Simulation summary

crystal & space group & system & functional & result & measured \\
\hline
AlBN2 & Pm & -1% uniaxial strain along [100] & r2SCAN+rVV10 & unit-cell edge length a 3.096 angstrom; length of lattice vector b 2.779 angstrom; c-axis lattice parameter 4.434 angstrom; ρ 2.924 g/cm^3; average distance from each atom to its closest neighbor 1.528 angstrom; shortest bond length from N to its first coordination sphere 1.369 angstrom & - \\
hexagonal LiO & P63/mmc & - & r²SCAN & unit-cell edge length a 3.105 angstrom; c-axis lattice parameter 7.580 angstrom; ρ 2.408 g/cm^3; average distance from each atom to its closest neighbor 1.786 angstrom; shortest bond length from O to its first coordination sphere 1.537 angstrom; maximum first-shell bond length around oxygen 1.537 angstrom & a = 3.183, c = 7.726 Å (diffraction), density 2.3 g/cm³ \\
Au$_{2}$CsK$_{2}$RbSb$_{2}$ & Pm, #6 & -1% biaxial strain in the (001) plane & r²SCAN & unit-cell edge length a 6.499 angstrom; length of lattice vector b 6.845 angstrom; c-axis lattice parameter 7.048 angstrom; ρ 5.215 g/cm^3; average distance from each atom to its closest neighbor 3.126 angstrom; shortest bond length from Au to its first coordination sphere 2.658 angstrom & - \\
rock-salt RbI & Fm-3m & - & r²SCAN & unit-cell edge length a 7.404 angstrom; ρ 3.476 g/cm^3; average distance from each atom to its closest neighbor 3.702 angstrom; average distance d$_{avg}$ from I to the 6 nearest atoms 3.702 angstrom & a = 7.342 Å (NaCl structure, 300 K), density 3.55 g/cm³ (NaCl type) \\